Computed values

InGaAlN3 (Imm2, no. 44) was studied in SCAN (remark: doubtful: it includes the strain energy of another functional's geometry), where its E_form equals -0.70 eV/atom.
In the lab, CaTe (Fm-3m) shows an optical gap of 4.1 eV. Within HSE06, rocksalt CaTe (Fm-3m, no. 225) is found to have a calculated VBM–CBM gap of 2.39 eV.
An isolated sheet of MoTe2 (uniaxially strained by +4.8% along a shortest lattice vector, transverse dimensions unchanged) was studied in MACE-MPA-0 (machine-learned potential), where its strain energy per atom equals 23.09 meV atom⁻¹ and its uniaxial stress (tension positive) equals 3.970 N/m.
Within GW (G₀W₀@PBE), GaAl2As3 (P3m1, no. 156) (ε_[1-100] = -1.6%, uniaxial) is found to have a calculated lowest direct band-gap energy E_dir of 1.948 eV.
SnCO4 (Cc, no. 9) (-2% (001) biaxial strain) was studied in PBEsol, where its cell parameter a equals 7.803 Å, its b-axis length equals 4.806 Å, its lattice parameter c equals 7.810 Å, its theoretical density equals 4.649 g/cm³, its mean nearest-neighbour distance equals 1.484 Å and its minimum first-shell distance around C equals 1.373 Å.
Within WC, a sheet of ReWTe4 is found to have a work function of 4.32 eV.
KAg2AsO4 (I-42m) (+1.5% uniaxial strain along [110]) was studied in vdW-DF-C09, where its calculated lowest direct band-gap energy E_dir equals 0.991 eV.
Within LDA, WMoSTe3 (P3m1) (+2% uniaxial strain along [11-20]) is found to have a calculated VBM–CBM gap of 0.28 eV.
Within r²SCAN, Zn2PH (P-6m2, no. 187) (under 6 GPa) is found to have a cell parameter a of 3.887 Å, a lattice parameter c of 4.560 Å, a theoretical density of 4.529 g/cm³ and a mean nearest-neighbour distance of 2.244 Å.
Within HSE06, Cd2PI (P3m1) is found to have a calculated lowest direct band-gap energy E_dir of 0.716 eV.
Experimentally, unstrained CdTe (F-43m) has a volume of 34.01 Å³/atom (diffraction). Within TPSS, CdTe (+0.5% (110) biaxial strain) is found to have a V/N of 36.3 A^3/atom.
In experiments on ZnO (P63mc) at ambient pressure, the volume is 11.90 Å³/atom (293 K, diffraction). Within LDA, ZnO (P42/mnm, no. 136) (under 1.5 GPa) is found to have a V/N of 11.8 A^3/atom.
Within PET-OMat-S (machine-learned potential), W7Co (Im-3m) is found to have a lowest Γ-point phonon frequency excluding acoustic modes (imaginary reported as negative) of 88.37 cm⁻¹.
Hg3ZnSe2TeS (Pm, no. 6) (-1% (001) biaxial strain) was studied in PBEsol, where its strain energy per atom equals 1.452 meV atom⁻¹ and its half-trace of the in-plane stress tensor (compression negative) equals -0.803 GPa.
Ge9Si (R3m, no. 160) was studied in LDA, where its cell parameter a equals 3.961 Å, its lattice parameter c equals 48.44 Å, its theoretical density equals 5.160 g/cm³, its mean nearest-neighbour distance equals 2.417 Å, its minimum first-shell distance around Ge equals 2.384 Å and its first-shell Ge bond distance (max.) equals 2.440 Å.
In the lab, unstrained LiGaO2 (Pna21) shows a volume of 10.75 Å³/atom (diffraction). LiGaO2 (P4/mmm) (+1.6% uniaxial strain along [001]) was studied in SevenNet-l3i5+D3(BJ) (machine-learned potential), where its V/N equals 8.5 A^3/atom.
LaScAl2O6 (R32, no. 155) (under 7.5 GPa) was studied in PBE, where its calculated lowest direct band-gap energy E_dir equals 3.876 eV.
Within r²SCAN, Pb3Si (P-4m2) is found to have a near-Fermi-level density of states (DOS, window half-width ≈ 0.2 eV) of 0.217 states/eV per atom and a ⟨v_F⟩ of 6.762 10⁵ m/s.
PdNi3SiGe3 (Pm) was studied in PET-OMat-S (machine-learned potential), where its E_form equals -0.35 eV/atom.
Fe4MnNi2 (R-3m) was studied in WC, where its calculated VBM–CBM gap equals 0.00 eV.
Within PBE, Ta6Mn4Al5 (P42/mnm) is found to have a total magnetic moment per atom of 0.44 μB/atom.
TbFeCu4Sn (Pnma, no. 62) was studied in PBE, where its V/N equals 15.8 A^3/atom.
GeSn2SSe2 (P3m1, no. 156) was studied in PET-OMAD-S (machine-learned potential), where its V/N equals 23.9 A^3/atom.
Within MS2, an isolated sheet of In6Se5S (ε_biax = +2% in plane) (remark: doubtful) is found to have an orientationally averaged effective hole mass (harmonic average) of 2.819 m₀.
Within PET-OMat-S (machine-learned potential), RbSr3AsSe2 (P4/mmm, no. 123) (remark: without LO-TO splitting) is found to have a maximum zone-center phonon frequency (no LO-TO splitting) of 178 cm⁻¹.
Within rev-vdW-DF2, CrAlO2Cl2 (Pmm2, no. 25) (+3% strain along the [010] axis, no transverse cell relaxation) is found to have a largest atomic spin magnetic moment of 2.819 μ_B, a strain energy per atom of 8.547 meV atom⁻¹ and a uniaxial stress σ (positive in tension) of 5.964 GPa.
In2AlP2Sb (P3m1, no. 156) was studied in revPBE+D3(BJ), where its V/N equals 26.0 A^3/atom.
Within PBEsol, GeSi5 (P2/m) is found to have a lowest Γ-point phonon frequency excluding acoustic modes (imaginary reported as negative) of 78.07 cm⁻¹.
W2S3Se (P-6m2, no. 187) (P-6m2-ordered, unlike-pair fraction 15%) was studied in GFN1-xTB (tight binding), where its calculated lowest direct band-gap energy E_dir equals 1.414 eV.
Within PBE0@PBE, SnGe2SiO8 (Pmmm, no. 47) (+1.5% (001) biaxial strain) is found to have a calculated VBM–CBM gap of 3.50 eV.
Within GFN1-xTB (tight binding), NbW2MoSe8 (Pmm2) (-3.6% uniaxial strain along [001]) is found to have a calculated VBM–CBM gap of 0.00 eV.
When Nb5N6 (P63/mcm) is measured, the volume is 11.02 Å³/atom (diffraction). Within PET-OMat-S (machine-learned potential), Nb5N6 (P63/mcm, no. 193) is found to have a V/N of 11.4 A^3/atom.